DFT results

PBEsol gives a nickel monosilicide(100) slab (Pmmn, #59) (8.8 Å film) a workfunction of 4.86 eV. Measurements on NiSi (Pnma) find a work function of 4.82 eV.
PBE gives a (010) film of TaMo (about 14 Å thick ({110} on the underlying cubic axes), with Nb for the outermost Ta) a workfunction of 4.56 eV.
revPBE predicts that a TiNi$_2$AuZn$_2$(110) slab (P4mm, #99) (4.2 Å film) has a workfunction of 3.68 eV.
PBEsol predicts that a tetragonal lanthanum dicarbide(110) slab (16.5 Å film) has a workfunction of 2.49 eV.
PBE gives Br substituting for S in a sheet of WSSe (1 in 12) (remark: doubtful) a workfunction of 3.77 eV.
PBE predicts that a sheet of Hf2ZrSe3Te3 (Cm) (2 layers) has a workfunction of 4.98 eV.
r²SCAN predicts that a (10-10) film of TiS (about 8 Å thick, with O for the outermost S) has a workfunction of 2.48 eV.
PBE predicts that a (111)-oriented film of molybdenum (about 13 Å thick, with Nb for the outermost Mo) has a workfunction of 3.49 eV.
LDA gives a 2D form of 2H-niobium diselenide (1 layer) a workfunction of 5.78 eV. When NbSe2 (P63/mmc) is measured, the work function is 5.9 eV.
PBEsol gives a (001)-oriented film of Ta$_3$Ge$_2$Si$_4$ (about 13 Å thick ({0001} on the underlying hexagonal axes), with Pt for the outermost Si) a workfunction of 4.95 eV.
PBEsol gives a CoNiSi$_4$(11$\bar{2}$0) slab (R$\bar{3}$m, #166) (3.8 Å film) a workfunction of 4.73 eV.
PBE predicts that a RbNiFeAs$_2$(100) slab (I$\bar{4}$m2, #119) (3.8 Å film) (remark: doubtful) has a workfunction of 4.20 eV.
revPBE gives the (111) surface of NaTl-type LiZn (Fd-3m) (17.8 Å film) a workfunction of 2.18 eV.
PBE predicts that the (0001) surface of 4H-Cu (P63/mmc) (10.5 Å film) has a workfunction of 4.74 eV. In experiments on Cu (Fm-3m), the work function is 4.7 eV (approximate value, photoelectric).
r²SCAN predicts that a neutral Se monovacancy (site 7 of 7) in a sheet of ordered SnS$_{0.25}$Se$_{1.75}$ (36-atom cell) has a workfunction of 5.12 eV.
r2SCAN+D4 predicts that a rocksalt aluminum arsenide(001) slab (Fm$\bar{3}$m, #225) (5.2 Å film) has a workfunction of 5.13 eV.
PBE predicts that a FeNiB$_2$(010) slab (Amm2, #38) (4.4 Å film) has a workfunction of 4.69 eV.
r²SCAN gives a sheet of HfSn2Te2S3Se (remark: doubtful) a workfunction of 5.39 eV.
PBEsol gives a cobalt(001) slab (Fd$\bar{3}$m, #227) (6.0 Å film) a workfunction of 3.49 eV. As measured, Co (hcp, P63/mmc) has a work function of 5 eV.
PBE gives a MoPb$_2$(0001) slab (P6$_2$22, #180) (15.1 Å film) a workfunction of 4.05 eV.
LDA predicts that an Al$_2$Cu(100) slab (C2/m, #12) (13.4 Å film) has a workfunction of 4.38 eV.
r²SCAN predicts that a Hf$_2$TiC$_3$(110) slab (I4/mmm, #139) (9.1 Å film) has a workfunction of 4.09 eV.
rVV10 predicts that a C40 tantalum digermanide(0001) slab (11.2 Å film) has a workfunction of 4.46 eV.
PBEsol predicts that the (110) surface of ZrCrRu2 (P4/mmm) (8.9 Å film) has a workfunction of 4.29 eV.